First-principles data

compound & symmetry & system & method & remark & net spin moment [μB per atom] & experiment \\
\hline
tetragonal Li₂MnCoAs₂ (0 0 1) & P4̄m2 & film thickness 6.2 Å & PBE & doubtful & 0.26 & - \\
CrSBr & - & sheet & rev-vdW-DF2 & - & 1.00 & - \\
L12 PtNi₃ & - & - & LDA & - & 0.55 & saturation moment per atom = 0.415 μB (Cu3Au type, 0 K, ordered state) \\
L12 Ni₃Pd & - & - & PBE & - & 0.61 & Ni0.75Pd0.25 (alloy, Fm-3m): saturation moment per atom = 0.59 μB \\
monoclinic ordered Cu₂MnSi₀.₅Ge₀.₅S₄ & Pm & - & rSCAN & - & 0.62 & - \\
tetragonal MnAu₂ & I4/mmm & - & r2SCAN & - & 1.39 & saturation moment per atom = 1.13 μB (tetragonal, in a saturating field, field-induced ferromagnetic state, fields up to 300 kOe, pulsed-field magnetization) \\
orthorhombic NbVO₄ & Cmmm & - & r2SCAN+rVV10 & - & 0.33 & - \\
stranskiite (CuZn₂As₂O₈) & - & - & PBE+D3(BJ) & - & 0.08 & - \\
orthorhombic Fe₂CoNi & Cmcm & - & PBEsol & - & 1.93 & - \\
orthorhombic Fe₅CoNi₂ (0 1 0) & Cmm2 & film thickness 9.6 Å & r2SCAN & - & 2.15 & - \\
MnBi2Te4 & R-3m & - & rSCAN & - & 0.71 & - \\
rhombohedral MnBiInTe₄ & R3m & - & PBE+D3(BJ) & - & 0.66 & - \\